DFT results

DFT-HSE06 predicts that monoclinic Na2GeO3 (sodium germanate) [C2/m] has a calculated direct band gap of 5.24 eV.
DFT-r2SCAN predicts that monoclinic HfTeCl3 [P2/c] has a calculated direct band gap of 1.71 eV and a calculated E_gap with SO coupling of 1.51 eV.
DFT-r2SCAN gives monoclinic LuHfF7 [P21/c] a calculated direct band gap of 7.44 eV.
DFT-HSE06 gives orthorhombic Pb2InTe2Br [Cmcm] a calculated direct band gap of 0.52 eV.
DFT-HSE06 predicts that tetragonal BiOS [I4/mmm] has a calculated direct band gap of 1.77 eV and a calculated E_gap with SO coupling of 0.93 eV.
rev-vdW-DF2 gives orthorhombic HfSe3 (hafnium triselenide) [Pbcn] a calculated direct band gap of 0.21 eV.
r2SCANh predicts that cubic MgMnFeH6 [F-43m] has a calculated direct band gap of 3.19 eV, a mass density of 3.68 g/cm3 and an energy above the convex hull of competing phases of 7 meV/atom.
DFT-HSE06 gives monoclinic GdCd7Zn8AsTe7Se8 [Cm] a calculated direct band gap of 1.71 eV.
r2SCAN+rVV10 predicts that tetragonal Rb5In4I9 [P4/mmm] has a calculated direct band gap of 1.97 eV.
Experimentally, MgSb2O4 (P42/mbc) has a density of 5.09 g/cm³. DFT-HSE06 predicts that tetragonal MgSb2O4 [P42/mbc] has a calculated direct band gap of 3.48 eV, a mass density of 5.08 g/cm3 and an energy above the convex hull of competing phases of -46 meV/atom.
DFT-HSE06 predicts that orthorhombic Cr2W3O12 [Pbcn] has a calculated direct band gap of 4.65 eV.
DFT-HSE06 gives monoclinic AuVO4 [C2/c] a calculated direct band gap of 3.21 eV, a mass density of 4.85 g/cm3 and an energy above the convex hull of competing phases of 18 meV/atom.
In experiments on ZnO (P63mc), the band gap is 3.37 eV (300 K). DFT-HSE06 predicts that wurtzite zinc oxide has a calculated direct band gap of 2.55 eV.
DFT-HSE06 predicts that Cs2K2MgIn2As4 [Pccm] has a calculated direct band gap of 1.47 eV.
DFT-HSE06 gives monoclinic KMg5InO7 [P2/m] a calculated direct band gap of 4.73 eV.
Measurements on Gd2MoO6 (C2/c) find a band gap of 3.28 eV (powder, absorption edge from reflection spectrum). DFT-HSE06 predicts that Gd2MoO6 [C2/c] has a calculated direct band gap of 3.41 eV and a calculated E_gap with SO coupling of 3.39 eV.
DFT-HSE06 gives rhombohedral Mg2Pt2SnO6(OH)4 [R-3] a calculated direct band gap of 3.94 eV.
DFT-HSE06 predicts that trigonal BPH [P-3m1] has a calculated direct band gap of 4.02 eV.
DFT-HSE06 gives monoclinic RbMgBO3 [P21/c] a calculated direct band gap of 5.86 eV.
DFT-HSE06 gives hexagonal BaSb2Te4 [P63mc] a calculated direct band gap of 0.83 eV and a calculated E_gap with SO coupling of 0.56 eV.
DFT-HSE06 gives In3Sb4Se3 [P-3m1] a calculated direct band gap of 0.48 eV and a calculated E_gap with SO coupling of 0.35 eV.
DFT-HSE06 predicts that RaO2 [I4/mmm] has a calculated direct band gap of 4.07 eV.
DFT-HSE06 gives tetragonal NaGaSe2 [I-42d] a calculated direct band gap of 2.81 eV.
r2SCAN+rVV10 gives trigonal CsBa6TiRu4O18 [P3m1] a calculated direct band gap of 0.35 eV.
DFT-HSE06 gives rhombohedral LaInSe2 [R-3m] a calculated direct band gap of 2.11 eV and a calculated E_gap with SO coupling of 1.42 eV.
DFT-HSE06 gives monoclinic Y2MgB4O10 [P21/c] a calculated direct band gap of 7.03 eV.
DFT-HSE06 gives monoclinic SnSbF5 [Cc] a calculated direct band gap of 5.05 eV.
DFT-HSE06 gives trigonal Sc2Ge2S5 [P-3m1] a calculated direct band gap of 1.30 eV.
DFT-HSE06 predicts that orthorhombic KY2AgTe4 [Cmcm] has a calculated direct band gap of 1.69 eV.
DFT-HSE06 predicts that Na2AuAs [Cmcm] has a calculated direct band gap of 0.81 eV and a calculated E_gap with SO coupling of 0.68 eV.
r2SCAN+U+rVV10 gives tetragonal Pb2NiF6 [P42/ncm] a calculated direct band gap of 4.53 eV.
r2SCANh gives tetragonal NaCuBeSnS4 [I-4] a calculated direct band gap of 2.49 eV, a mass density of 3.47 g/cm3 and an energy above the convex hull of competing phases of 75 meV/atom.